DFT results

We ran DFT (PBE) on orthorhombic Mo3WTe8 (Imm2) and found that its theoretical band gap is 0.73 eV.
Experimentally, unstrained SrSb2O6 (P-31m) has a band gap of 5.0 eV (powder, optical). We ran GLLB-SC on PbSb2O6-type SrSb2O6 (+3% (0001) biaxial strain) and found that its theoretical band gap is 4.63 eV.
Experiment gives Si0.5Ge0.5 (alloy, amorphous) an optical gap of 1.45 eV (film, hydrogenated a-Si,Ge:H, about 50 at.% Ge, glow discharge, Tauc plot). We ran DFT (r2SCAN) on monoclinic SiGe (Pm) (ε_[001] = -2%, uniaxial) and found that its theoretical band gap is 0.42 eV.
We ran r2SCANh on Mg5ZnSe6 (Cmmm) and found that its theoretical band gap is 1.72 eV.
We ran WC on trigonal ScInNP (P3m1) and found that its theoretical band gap is 0.59 eV.
We ran DFT (PBEsol) on a 2D sheet of In2TeSe (under an in-plane biaxial strain of -1.5%) and found that its theoretical band gap is 1.10 eV.
We ran GW (G0W0 from PBE) on trigonal AlInCu2O4 (P-3m1) and found that its theoretical band gap is 1.80 eV.
When monoclinic Zn2GeSiN4 (P21) (+3% (001) biaxial strain) is calculated with DFT (PBEsol), the theoretical band gap is 2.23 eV.
In experiments on unstrained CdS (wurtzite, P63mc), the band gap is 2.5 eV. When wurtzite CdS (P63mc) (+0.8% biaxial strain in the (0001) plane) is calculated with DFT (PBEsol), the theoretical band gap is 0.97 eV.
Measurements on unstrained SnS (orthorhombic (GeS-type, Pnma)) find a band gap of 1.16 eV (single crystal, 20 K, x-polarised optical absorption). We ran LDA (VWN) on hexagonal SnS (P63mc) (same cell size and shape as PbS) and found that its theoretical band gap is 0.00 eV.
Experimentally, TiHfO4 (orthorhombic, Pbcn) has an optical gap of 3.42 eV (film, annealed, indirect allowed transition, XPS Hf:Ti 0.38:0.62, optical absorption). We ran DFT (PBE) on monoclinic TiHfO4 (Cm) and found that its theoretical band gap is 2.54 eV.
When Mg4SSeTe2 (Pm) is calculated with DFT (LDA), the theoretical band gap is 1.62 eV.
Experiment gives unstrained SnZnCu2Se4 (tetragonal, I-4) a band gap of 1.0 eV. We ran DFT (LDA) on stannite SnZnCu2Se4 (-1.6% (001) biaxial strain) and found that its theoretical band gap is 0.00 eV.
When Ga3PAsSb (Imm2) (+1.2% uniaxial strain along [001]) is calculated with DFT (PBEsol), the theoretical band gap is 0.20 eV.
As measured, GeTe (R3m) has an optical gap of 0.5 eV. We ran DFT (LDA) on alpha-GeTe (R3m) and found that its theoretical band gap is 0.43 eV.
We ran DFT (r2SCAN) on W3Mo5N8 (P-6m2) (at 2 GPa) and found that its theoretical band gap is 0.00 eV.
We ran PBE+D3(BJ) on TiPtTe4 (P2/m) (at 2 GPa) and found that its theoretical band gap is 0.00 eV.
When a 2D sheet of Ge2SSe (uniaxial Δa/a0 = +1%, with a the shortest lattice vector) is calculated with hybrid DFT (HSE06), the theoretical band gap is 1.50 eV.
When rhombohedral ZrSi4CGe4 (R3m) (at p = 3 GPa) is calculated with vdW-DF2, the theoretical band gap is 0.00 eV.
We ran RPBE on tetragonal ZnAgMn6N2 (P4/mmm) and found that its theoretical band gap is 0.00 eV.
Measurements on InLiTe2 (I-42d) find a band gap of 1.5 eV (tetragonal, direct). We ran hybrid DFT (HSE06) on chalcopyrite InLiTe2 (I-42d) and found that its theoretical band gap is 2.14 eV.
Experimentally, CsCl (Pm-3m) has a band gap of 8.3 eV. When α-CsCl (Pm-3m) is calculated with GW (G0W0 from PBE), the theoretical band gap is 7.91 eV.
When Rb2Sn2O3 (R-3m) (on the lattice of K2Sn2O3) is calculated with HSE06@PBE, the theoretical band gap is 1.59 eV.
When Hf3TiO8 (P-4m2) (on the lattice of Hf3ZrO8) is calculated with revPBE, the theoretical band gap is 2.17 eV.
We ran PBE0@PBE on tetragonal ZrHfO4 (P-4m2) (+1.6% (110) biaxial strain) and found that its theoretical band gap is 6.96 eV.
We ran DFT (LDA) on cubic antiperovskite SnCa3O ([001]–[110] shear strain: +2.4%) and found that its theoretical band gap is 0.00 eV.
When tetragonal Ce2AsN2 (I4/mmm) (at p = 2 GPa) is calculated with DFT (PBEsol), the theoretical band gap is 0.00 eV.
We ran DFT (r2SCAN) on orthorhombic Al8MoTi3 (Imm2) (ε_[100] = -2%, uniaxial) and found that its theoretical band gap is 0.00 eV.
Measurements on InSn (phase not stated) find a band gap of 0 eV (a metal, no gap). We ran revTPSS on InSn (C2/m) and found that its theoretical band gap is 0.00 eV.
We ran AM05 on Hf3B2 (P63/mmc) and found that its theoretical band gap is 0.00 eV.
In experiments on WSe2 (P63/mmc), the band gap is 1.25 eV (an indirect gap, at an unstated temperature). We ran LDA+SOC on 2H-WSe2 (P63/mmc) and found that its theoretical band gap is 0.86 eV.
When rhombohedral In5BN6 (R3) is calculated with HSE06@PBE, the theoretical band gap is 1.05 eV.